First-principles data

compound & symmetry & case & theory & remark & result & experiment \\
\hline
TiMo intermetallic & Pmmn, no. 59 & (100)-oriented surface, 4.4 Å film & DFT-HSE06 & doubtful: it includes the strain energy of another functional's geometry & surface energy per unit area 2.44 J/m2 & - \\
yttrium gold germanide Y3Au2Ge4 & C2/m, no. 12 & (110)-oriented surface, 8.0 Å film & DFT (LDA) & - & density of states N(E) averaged over approximately E_F ± 0.2 eV 0.305 states/eV per atom & - \\
tetradymite-type Sb2SeTe2 & R-3m & Ga substituting for Sb, 1 in 14 & PBEsol+D3 & - & calculated largest eigenvalue gap in the neighborhood of the Fermi level 0.377 eV; calculated HOMO-LUMO energy gap ΔE_HL 0.377 eV & undoped Sb2SeTe2 (R-3m): band gap 0.34 eV (296 K, optical transmission) \\
palmierite-type Nb2Ba3O8 & - & Hf(Ba) (4-fold site), 1 in 6 & DFT-PBEsol & doubtful & energy of substitution 4.46 eV & - \\
copper indium telluride CuInTe2 & I-42d, no. 122 & Ga(In), 1 in 8 & DFT-HSE06 & - & energy of substitution 0.07 eV & - \\
zirconium tungsten nitride Zr3W3N4 & C2, no. 5 & (100)-oriented surface, 15.7 Å film & HSE12s & - & work function Φ 3.21 eV & - \\
Pd7Ag6 & R-3m & (10-11) surface, 13.3 Å film & DFT-PBEsol & - & density of states N(E) averaged over approximately E_F ± 0.2 eV 0.675 states/eV per atom & - \\
cesium lanthanum manganese chloride CsLaMnCl6 & P312, no. 149 & Bi(Mn), 1 in 6 & DFT-r2SCAN & - & net spin magnetization integrated over the cell 26 μB; highest spin moment of any atom 4.581 μB & - \\